Formula  Space group  Case  expt.  Method  Remark  Calculated band gap [eV]
Sc2InAl2N5  R-3m, rhombohedral  uniaxial ε_[0001] = +2%, ε_⊥ = 0  -  LDA  -  1.32
Co3NiSi8  C2/m, monoclinic  uniaxial ε_[001] = -3.6%, ε_⊥ = 0  -  PBE  -  0.00
ZrHf3O8  Cmmm, orthorhombic  -  -  PBE  -  3.75
Al2AsSb  R3m, rhombohedral  under biaxial strain of +1% in the (11-20) plane  -  HSE06@PBE  -  0.83
Hf4ZrC2N3  Imm2  +3% biaxial strain in the (001) plane  -  LDA  -  0.00
Ta7NbC2N2  Pm, monoclinic  -  -  LDA  -  0.00
La2NiTi3O10  I-4m2, tetragonal  under biaxial strain of -1.5% in the (110) plane  -  PBE  -  0.00
CaMgAsI  Pmm2  +3% biaxial strain in the (001) plane  -  PBEsol  -  1.02
Al3P2As  P3m1, trigonal  shear strain of +3.38% between the [11-20] and [1-100] directions  -  HSE06@PBE  -  1.81
Pb2AsI  Amm2, orthorhombic  at 1 GPa  -  WC  doubtful: the gap is so narrow that the bands may be crossed or inverted  0.10
MnZn3SeTe3  Amm2, orthorhombic  -  -  LDA  -  0.44
NiAs-type MnSe  P63/mmc, hexagonal  [1-100] axis strained uniaxially by +1%  unstrained MnSe (NaCl type, Fm-3m): band gap 2.5 eV  PBE  doubtful: the gap is so narrow that the bands may be crossed or inverted  0.07
MgZnO2  Pm  -  Mg0.5Zn0.5O (alloy): band gap 4.5 eV (film, metastable solid solution)  HSE06@PBE  -  3.97
Al3GaO6  Cm  +4.5% biaxial strain in the (010) plane, other dimensions held  Al3GaO6 (alloy, R-3c): band gap 7.88 eV (film, XPS energy-loss onset)  PBEsol  -  2.82
rock-salt BaS  -  [001] axis strained uniaxially by -2%  unstrained BaS (Fm-3m): band gap 4.0 eV  GW (G0W0@PBE)  -  3.30
Al3NPAs  P3m1, trigonal  uniaxial ε_[0001] = +1.5%, ε_⊥ = 0  -  HSE03  -  0.00